Computed values

- MgFe2O4 (space group R3m), pH: 7: a Pourbaix diagram (r²SCAN+U, with tabulated energies of ions and oxides) thermodynamic driving force for aqueous decomposition at pH 7 and a potential of 1.23 V 0.12 eV/atom, proportion of atoms other than O and H forming aqueous or gaseous species at 1.23 V and pH 7 33 %, volume of O-bearing solid corrosion products normalized to the volume of material consumed (pH 7, 1.23 V) 0.7
- B20 CoSi (space group P213), pH: 7: a Pourbaix diagram (r²SCAN, with tabulated energies of ions and oxides) thermodynamic driving force for aqueous decomposition at pH 7 and a potential of 1.23 V 5.41 eV/atom, proportion of atoms other than O and H forming aqueous or gaseous species at 1.23 V and pH 7 50 %, volume of O-bearing solid corrosion products normalized to the volume of material consumed (pH 7, 1.23 V) 1.4
- GdBiThO2 (space group Cmcm), pH: 7: a Pourbaix diagram (r²SCAN, with tabulated energies of ions and oxides) thermodynamic driving force for aqueous decomposition at pH 7 and a potential of 1.23 V 2.05 eV/atom, proportion of atoms other than O and H forming aqueous or gaseous species at 1.23 V and pH 7 33 %, volume of O-bearing solid corrosion products normalized to the volume of material consumed (pH 7, 1.23 V) 0.8
- LiCaCo(OH)6 (space group P1), pH: 7: a Pourbaix diagram (r²SCAN+rVV10, with tabulated energies of ions and oxides) thermodynamic driving force for aqueous decomposition at pH 7 and a potential of 1.23 V 0.13 eV/atom, proportion of atoms other than O and H forming aqueous or gaseous species at 1.23 V and pH 7 67 %, volume of O-bearing solid corrosion products normalized to the volume of material consumed (pH 7, 1.23 V) 0.3
- Li2TcO3 (space group C2/c), pH: 7: a Pourbaix diagram (r²SCAN, with tabulated energies of ions and oxides) thermodynamic driving force for aqueous decomposition at pH 7 and a potential of 1.23 V 0.58 eV/atom, proportion of atoms other than O and H forming aqueous or gaseous species at 1.23 V and pH 7 100 %, volume of O-bearing solid corrosion products normalized to the volume of material consumed (pH 7, 1.23 V) 0.0
- Pb3Tc4O12 (space group P4/mmm), pH: 7: a Pourbaix diagram (r²SCAN, with tabulated energies of ions and oxides) thermodynamic driving force for aqueous decomposition at pH 7 and a potential of 1.23 V 0.44 eV/atom, proportion of atoms other than O and H forming aqueous or gaseous species at 1.23 V and pH 7 57 %, volume of O-bearing solid corrosion products normalized to the volume of material consumed (pH 7, 1.23 V) 0.5